Formula	Space group	Case	Method	Remark	Result	experimental value
CsLi2Cl3	P-4m2	-	SevenNet-0 (machine-learned potential)	-	polycrystalline shear modulus in the Voigt-Reuss-Hill approximation 9.70 GPa; E_VRH 25.26 GPa; elastic stiffness constant C11 37.49 GPa; elastic stiffness constant C12 9.86 GPa; elastic stiffness constant C13 17.43 GPa; elastic stiffness constant C33 27.41 GPa	-
orthorhombic C6H11AuCl2S3	P212121	+1% [001] uniaxial strain	r2SCAN+D3(BJ)-ATM	-	theoretical direct band gap 3.631 eV	-
rhombohedral GaInS3	R3m	-	HSE06+D3	doubtful	hole effective mass mh* harmonically averaged over directions 0.891 mₑ	-
orthorhombic ordered Si1.5Ge0.5C	Cmc21	+1% strain along [100], no Poisson relaxation	GGA-PBEsol	-	theoretical electronic band gap 0.91 eV	-
monoclinic GaNiLa2O6	C2/m	ferromagnetic	GGA-PBEsol	-	bulk elastic modulus 173 GPa	-
tetragonal Zr4HfC4As	I4/mmm	-	SevenNet-l3i5 (machine-learned potential)	-	elastic stiffness constant C44 72.23 GPa; Poisson's ratio (Voigt–Reuss–Hill average) 0.259; polycrystalline longitudinal elastic wave velocity vl 6.661 km s⁻¹; polycrystalline transverse sound velocity 3.800 km s⁻¹; Debye temperature (elastic) 516.2 K	-
monoclinic AgAu6Ti	C2/m	-	SevenNet-l3i5 (machine-learned potential)	-	cell volume per atom 17.7 Å³/atom	-
trigonal Mo2Ta3CN4	P3m1	-	HSE	-	bulk elastic modulus 375 GPa	-
AuBi	P63/mmc	-	r²SCAN	doubtful	⟨vF⟩ 9.945 10⁵ m/s	-
tetragonal Al2CaS4	I422	+0.8% [100] uniaxial strain	HSEsol	doubtful	hole effective mass mh* harmonically averaged over directions 1.028 mₑ	-
monoclinic C13H10N4Se5	C2	-	r2SCAN+D3(BJ)	doubtful: the cells may differ in a second way, such as a distortion that only some of them made, so their differences needn't come from the stated change	cell volume per atom 12.5 Å³/atom	-
trigonal MoTiNbS6	P3m1	biaxially strained by +1% in the (0001) plane	HSE06+D3(BJ)	-	cell volume per atom 17.7 Å³/atom	-
tetragonal ordered Hf0.2Ti0.8N	I4/mmm	-	SevenNet-0 (machine-learned potential)	-	elastic stiffness constant C44 82.73 GPa; Poisson's ratio (Voigt–Reuss–Hill average) 0.310; polycrystalline longitudinal elastic wave velocity vl 8.059 km s⁻¹; polycrystalline transverse sound velocity 4.230 km s⁻¹; Debye temperature (elastic) 651.2 K	-
cubic GaV3C	Pm-3m	-	LDA (VWN)	-	DOS near EF (about ±0.2 eV) 1.624 states/eV per atom; maximum spin magnetic moment on a single atom 0.000 μB	-
AlMn2B2 MAB phase	-	biaxially strained by -1.2% in the (100) plane	HISS	doubtful	cell volume per atom 8.8 Å³/atom	unstrained AlMn2B2 (Cmmm): volume 9.35 Å³/atom (diffraction)
orthorhombic ordered Sn0.75Ge0.25O2	C222	-	HSE	-	unit cell dimension a 5.534 angstrom; b-axis length 9.915 angstrom; c-axis length 5.547 angstrom; volumetric mass density 6.074 g/cm3; mean nearest-neighbor separation 1.961 angstrom	-